Ga2Te3 [No. 9], Co incorporated on the Ga sublattice (Co(Ga)) | the study of a defect (r2SCAN+rVV10, against HSE06's band edges) | defect formation energy E_f (EF at midgap, most favorable chemical potentials) 0.34 eV | formation energy of the defect on its preferred site (Fermi level at midgap, most favourable chemical potentials) 0.34 eV
Ba5Bi3O [No. 140] | r2SCAN+rVV10 | elastic shear modulus 20 GPa | E 49 GPa
Mg8Hg3ZrS12 [No. 1], (010) surface plane | r²SCAN | surface energy γ 0.38 J/m²
HfNiAl [No. 189], (0001) surface plane, slab: large | r²SCAN | adsorption energy E_ads of F at the r2SCAN level -2.794 eV
AgIn8As7S32 [No. 1] | r2SCAN+rVV10 (remark: the magnetic order is undecided) | magnetic moment per atom 0.04 μ_B/atom
Zr3MoC4 [Pm-3m] | r²SCAN | magnetic moment per atom 0.00 μ_B/atom
La4Ru2Cl [No. 166] | r2SCAN+rVV10 | bulk elastic modulus 39 GPa
Sr2LaBiO6 [P21/c] | HSE06 | calculated energy gap 3.65 eV
Gd3Sc5O12 [Ia-3d] | r²SCAN | mass density 5.54 g/cm^3 | decomposition energy ΔEd (compound minus competing phases) 91 meV/atom | cohesive energy of the solid 7.04 eV per atom
Mg2ZnO3 [No. 164], Ag at an interstitial site (Ag(i)) | the study of a defect (r2SCAN, against HSE06's band edges) | defect formation energy E_f (EF at midgap, most favorable chemical potentials) 6.47 eV | silver interstitial defect formation energy relative to the pure element, with the Fermi level at midgap 6.47 eV
Ni3Si4 [Pnma] | r²SCAN | magnetic moment per atom 0.00 μ_B/atom
Ba3MnNb2O9 [No. 164] | r²SCAN | max. atomic moment 4.17 μ_B | magnetization 0.00 T | lowest energy among non-FM spin configurations, referenced to FM -7 meV per magnetic atom [experiment: ordered moment = 4.91 μB (for Mn, 1.5 K, neutron powder diffraction), saturation moment per atom = 0.3267 μB (polycrystal, in a saturating field, 1.5 K, dc magnetization up to 35 T)]
HfAl2Ge [No. 139] | r2SCAN+rVV10 | volume per atom 16.8 Å³/atom
RbLaW2O8 [No. 12] | r2SCAN+rVV10 | CBM effective mass 6.92 m_e
θ-TaN [P-6m2] | r²SCAN | bulk elastic modulus 361 GPa [experiment: bulk modulus = 351 GPa (powder, in situ high-pressure X-ray diffraction)]
CaZnGa3 [I-4m2] | r2SCAN+rVV10 | heat of formation -0.44 eV per atom
Pr2PdO4 [No. 64] | r2SCANh | mass density 7.29 g/cm^3
WZ GaAs | HSE06 with spin-orbit coupling where it matters, averaged at 300 K, over all directions | ⟨mh*⟩ (HSE06) 0.39 m_e [experiment: GaAs (F-43m): hole mass = 0.5 m_e (averaged)]
Co2Si [No. 62] | GGA-PBEsol | average surface energy γ_avg of the Wulff particle 2.606 J/m² | dominant facet family's share of the equilibrium crystal shape (ECS) area 29 % | flatness of the equilibrium crystal shape 1 | Wulff shape elongation 1.03 | sphericity of the Wulff shape 0.94 | energy of formation of a 5 nm nanocrystal -0.324 eV per atom
Pr3Si6N11 [No. 100], (110) surface plane | band alignment in G0W0 (on r2SCAN's bands) (remark: 4f levels left out) | ionization energy (G0W0) 4.57 eV | electron affinity from one-shot GW -0.13 eV
Er2ZnS4 [No. 62], P incorporated on the S sublattice (P(S)) | the study of a defect (r2SCAN, against HSE06's band edges, with one trapped carrier's self-interaction removed) | defect formation energy E_f (EF at midgap, most favorable chemical potentials) 1.33 eV
RuSbS [No. 14] | the study of doping limits (r2SCAN, against HSE06's band edges) | n-type Fermi-level limit below EC -0.20 eV | p-type Fermi level limit above Ev -0.39 eV
V5S8 [No. 12], (11-1) surface plane | HSE06, as a correction to r2SCAN+rVV10 | ionization energy (HSE06) 6.17 eV | HSE06 electron affinity of the most stable surface 5.20 eV
perovskite NdLuO3 | HSE06 (remark: 4f levels left out) | calculated direct gap Eg^dir 6.17 eV
AgSbTe [C2/m] | r²SCAN | mass density 6.68 g/cm^3 | decomposition energy ΔEd (compound minus competing phases) 45 meV/atom | cohesive energy of the solid 2.60 eV per atom | DOS(EF) 0.20 per eV per atom
Ir8As23P [Pm], (10-1) surface | r²SCAN | surface energy γ 1.43 J/m²
Ca4Al2Si2O11 [No. 5] | r2SCAN+rVV10 | calculated energy gap 5.54 eV
BaRu3O12 [No. 161] | r²SCAN (remark: the magnetic order is undecided) | magnetic moment per atom 0.12 μ_B/atom
ZnBeO2 [No. 122] | r2SCAN+rVV10 | magnetic moment per atom 0.00 μ_B/atom
GaSi3C3N [No. 6], Be at an interstitial site (Be(i)) | r²SCAN | binding energy Eb of one inserted Be atom -4.78 eV | change in cell volume induced by one extra beryllium atom 6.0 Å3 | net cell magnetic moment change ΔM for one added Be atom 0.00 μ_B
La2Fe2Si2C [No. 12] | r²SCAN | Wulff shape elongation 1.03 | flatness of the equilibrium crystal shape 1.65 | dominant facet family's share of the equilibrium crystal shape (ECS) area 31 % | average surface energy γ_avg of the Wulff particle 1.23 J/m² | energy of formation of a 5 nm nanocrystal -0.322 eV per atom | sphericity of the Wulff shape 0.89
ZnAl4S7 [No. 31] | G0W0 with the Bethe-Salpeter equation (from r2SCAN) (remark: estimated for the indirect exciton, with the direct one at 4.65 eV) | calculated G0W0+BSE optical gap 4.55 eV